{"formula": "tetragonal CsPb2Br5", "sg": "I4/mcm", "xc": "vdW-DF2, Reuss's bound, as under hydrostatic pressure", "B0 [GPa]": 14, "experiment": "bulk modulus 11.5 GPa (tetragonal layered, high-pressure diffraction)"}
{"formula": "Heusler Co2FeSi", "xc": "rVV10", "formation enthalpy [eV/atom]": -0.3, "experiment": "formation enthalpy -154 kJ/mol (powder, 298 K, high-temperature direct synthesis calorimetry)"}
{"formula": "monoclinic tin selenohypodiphosphate", "sg": "P21/c", "xc": "SCAN", "calculated Eg^dir [eV]": 1.66, "experiment": "band gap 1.73 eV (single crystal)"}
{"formula": "chalcopyrite cadmium germanium phosphide", "xc": "r2SCAN meta-GGA", "remark": "of the electrons alone, at long wavelengths", "refractive index": 3.28, "optical birefringence": 0.0299, "experiment": "refractive index 3.15 (chalcopyrite, at 10600 nm), size of the birefringence 0.0551 (at 850 nm, optically positive, prism)"}
{"formula": "trigonal rubidium iron molybdate", "sg": "P-3m1", "xc": "DFT (PBEsol)", "average volume per atom [A^3/atom]": 17}
{"formula": "CaB3O3(OH)5·4H2O", "sg": "P21/c", "xc": "optB88-vdW", "remark": "it relaxed far from the starting structure", "cell parameter a [Å]": 8.357, "unit-cell parameter b [Å]": 11.394, "cell length c [Å]": 10.908, "lattice angle β [°]": 113.12}
{"formula": "L21 Cu2NiSn", "xc": "HSE06 hybrid DFT", "formation enthalpy [eV/atom]": 0.0, "experiment": "Cu2NiSn (alloy, Fm-3m): formation enthalpy -56.39 kJ/mol (298 K, tin solution drop calorimetry)"}
{"formula": "rhombohedral Co3Sn2S2", "sg": "R-3m", "xc": "RPBE", "formation enthalpy [eV/atom]": -0.3}